DFT results

Compound & Space group & Case & Theory & Remark & Volume [Å³ per atom] & observed \\
\hline
AgTlTe & Pnma & biaxially strained by +0.8% in the (001) plane & r2SCAN & - & 29 & unstrained AgTlTe (Pnma): volume = 27.44 Å³/atom (diffraction) \\
TiIr2Al & I4/mmm & - & HSE06 & - & 14 & - \\
SrAuIn2Ge & I4mm & +1% strain applied along the [110] axis & HSE06 & - & 25 & - \\
Sn3Si11 & I-4m2 & - & r2SCAN & - & 23 & - \\
CsRbH4As2 & Pm & - & r2SCAN & - & 27 & - \\
NbPdCu4 & F-43m & - & PET-OMat-S (machine-learned potential) & - & 13 & - \\
YRu2GeAs & I4mm & - & PBEsol & - & 17 & - \\
TiCu2Ga & Fm-3m & - & PBEsol & - & 13 & - \\
RbMg4P2As & P4/mmm & - & HSE06 & - & 25 & - \\
Na2TlInBr4 & P2/m & +1.5% strain applied along the [100] axis & LDA & - & 29 & - \\
Nb5Mo3 & P4/mmm & biaxially strained by +1% in the (100) plane & HISS & - & 17 & - \\
Pb4Sn2S2TeSe3 & C2 & - & PBEsol & doubtful: it relaxed to a cell whose proportions differ from the given one's by over 8% & 28 & - \\
Ti7Au & P4/mmm & - & mBEEF & - & 17 & - \\
Sn2GeSiAs4 & I-42m & - & HSE06 & - & 25 & - \\
CaMgSi2Al & I-4m2 & - & r2SCAN & doubtful: two programs disagree under PBEsol & 20 & - \\
AgAuCl4 & C2/c & - & rVV10 & - & 24 & volume = 24.88 Å³/atom (diffraction) \\
Sr3Ga2SnGe & Imm2 & - & PBEsol & - & 28 & - \\
AuInSn2 & P4/mmm & - & HSE06 & - & 24 & - \\
Be3Hg5S6Se2 & P3m1 & - & r2SCAN & - & 22 & - \\
V6PtAl & Pm-3 & - & HSE12s & - & 13 & - \\
GaAl5N5Sb & R3 & - & LDA & - & 13 & - \\
CuPS3 & P4_2/mnm & external pressure of 6 GPa & LDA & - & 17 & - \\
VPt & P4/mmm & +1% uniaxial strain along [001] & PET-OMat-S (machine-learned potential) & - & 14 & unstrained VPt (P4/mmm): volume = 14.08 Å³/atom (diffraction) \\
Au2Ag2SnSb & R3m & - & SG4 & - & 22 & - \\